Computed values

## bcc W
PBEsol results
volume: 15.7 Å³ per atom
experimental value: volume 15.85 Å³/atom (298 K, diffraction)

## monoclinic Pb$_{6}$SeS$_{5}$ in No. 12
optB88-vdW results
remark: doubtful
mean electron mass: 0.15 electron masses